With DFT-PBE, we obtain for MnP-type NiSi (Pnma) ((001) in-plane biaxial strain of +2%) a volume per atom of 12.5 Å³/atom. Experiment gives unstrained NiSi (Pnma) a volume of 12.15 Å³/atom (diffraction).
With DFT-PBEsol, we obtain for cubic PtInSn (F-43m) (+1.2% strain applied along the [001] axis) an average DOS within approximately ±0.2 eV of the Fermi level of 0.316 states/eV per atom, an average Fermi velocity of 10.45 10⁵ m/s, an E_strained − E_unstrained of 0.921 meV/atom and an applied uniaxial stress (σ > 0 for tension) of 1.128 GPa.
With DFT-PBE, we obtain for monoclinic SnGe5Se2Te4 (Cm) (remark: doubtful) an electron effective mass m* of 0.29 m_e.
Calculations on awaruite (Ni3Fe) with DFT-PBEsol yield a volume per atom of 10.6 Å³/atom. In the lab, it shows a volume of 11.14 Å³/atom (diffraction).